DFT results

Crystal & Space group & Method & Remark & Volume [Å³ per atom] & experiment \\
\hline
rock-salt SnSe & Fm$\bar{3}$m & PBEsol & - & 26.4 & volume 27.27 Å³/atom (diffraction) \\
SnSiO4 & P-421m & PET-OMAD-S (machine-learned potential) & - & 9.9 & - \\
hexagonal RuMo & P$\bar{6}$m2 & PBE & - & 14.8 & - \\
monoclinic CoLiF$_4$ & P2$_1$/c & MACE-MPA-0 (machine-learned potential) & not the ground state & 11.7 & volume 10.65 Å³/atom (diffraction) \\
trigonal Cu$_3$Li$_2$NaCl$_6$ & P31m & PBE & - & 21.6 & - \\
trigonal SnLi$_2$F$_6$ & P$\bar{3}$1m & r2SCAN+D3(BJ) & - & 10.5 & - \\
monoclinic AgLiCO$_3$ & P2$_1$ & PBEsol & - & 11.3 & - \\
cubic ordered Cs$_{0.75}$Rb$_{0.25}$Cl & Im$\bar{3}$m & MACE-MPA-0 (machine-learned potential) & - & 35.9 & - \\